NaLiTa2O6 [R3] was studied in DFT (PBE), where its reciprocal of the direction-averaged inverse hole effective mass equals 2.788 m_0.
A (110) slab of zircon-type LuO4P [No. 141] (9.6 Å film) was studied in DFT (PBE), where its calculated VBM–CBM gap equals 4.67 eV. Experiment gives bulk LuO4P (I41/amd) an optical gap of 8.6 eV (host exciton creation energy).
A (0001) slab of hcp Ag (7.1 Å film) was studied in DFT-LDA, where its D(E) averaged from about 0.2 eV below to about 0.2 eV above EF equals 0.298 states/eV per atom.
Within PBEsol+D3(BJ), a neutral Te vacancy (site 5 of 6) in a sheet of Bi3SbTe6 (20-atom cell, from the pure elements) (remark: doubtful: it includes the strain energy of another functional's geometry) is found to have an E_f of 1.39 eV.
A (001) slab of monoclinic AlN3Sc2 [No. 12] (17.7 Å film) was studied in r2SCAN meta-GGA, where its valence band maximum below the vacuum level equals 3.66 eV.
Within HSE06@PBE, a (11-20) slab of rhombohedral LaNaOSe [No. 160] (12.0 Å film) is found to have an electron affinity of 2.08 eV.
A (001) slab of paratellurite (O2Te) (7.4 Å film) was studied in DFT (PBEsol), where its valence band maximum below the vacuum level equals 6.23 eV.
Within DFT (PBEsol), Cd2SSe [P3m1] is found to have a unit-cell edge length a of 4.216 Å and a unit-cell edge length c of 6.884 Å.
A (11-20) slab of hexagonal OTi [No. 187] (5.6 Å film) was studied in DFT (PBEsol), where its work function φ equals 3.81 eV. When OTi (phase not stated) is measured, the work function is 4.7 eV (photoemission spectroscopy).
Within r2SCAN meta-GGA, a (11-20) slab of rhombohedral Cs2O [No. 166] (10.7 Å film) is found to have a valence band maximum below the vacuum level of 2.02 eV.
cubic ordered InSb0.25P0.75 [No. 215] was studied in PBEsol+D3(BJ)-ATM, where its heat of formation equals -0.08 eV atom⁻¹.
A (11-20) slab of trigonal ordered Cd0.5Zn0.5Te [No. 156] (4.5 Å film) was studied in HSE06 hybrid DFT, where its valence band maximum below the vacuum level equals 6.14 eV.
Within DFT (PBEsol), rhombohedral AlGaS3 [No. 148] is found to have a mean high-frequency relative permittivity of 8.996 and a mean long-wavelength refractive index of 2.999.
A (110) slab of rock-salt FLi (9.9 Å film) was studied in DFT (PBEsol), where its average nearest-neighbor distance ⟨dNN⟩ equals 1.936 Å, its geometric slab thickness excluding atomic radii equals 8.425 Å and its shortest interatomic distance d_min equals 1.875 Å.
The (010) surface of Hf4CN [Cmmm] (3.8 Å film) was studied in DFT-LDA (remark: doubtful: it includes the strain energy of another functional's geometry), where its E_surf equals 2.60 J/m2.
The (110) surface of zinc-blende GaSb [F-43m] (4.3 Å film) was studied in HSE06@PBE, where its calculated VBM–CBM gap equals 1.52 eV. In the lab, bulk GaSb (sphalerite, F-43m) shows a band gap of 0.7 eV.